First-principles data

Task: estimate the PBE+SOC result for a 2D slab of NbWS2Se2 (+1.6% in-plane biaxial strain).
Answer: D(E) averaged from about 0.4 eV below to about 0.4 eV above EF 0.443 states/eV per atom

Task: estimate the r²SCAN result for Al4In2P3As3 (space group Cm).
Answer: average distance from In to its 4 nearest neighbors 2.564 Å and average distance from Al to its 4 nearest neighbors 2.432 Å

Q: What does PBE0@PBE give for wurtzite CdS(10-10) (space group P6_3mc) (10.9 Å thick film)?
A: The valence band maximum below the vacuum level is 7.0 eV.
In the lab, CdS (P63mc) shows an ionisation energy of 7.26 eV (photoemission).

Q: What does HSE06@PBE give for the (11-20) surface of Al2PAs (space group R3m) (7.9 Å film)?
A: The calculated direct gap Eg,dir is 2.334 eV.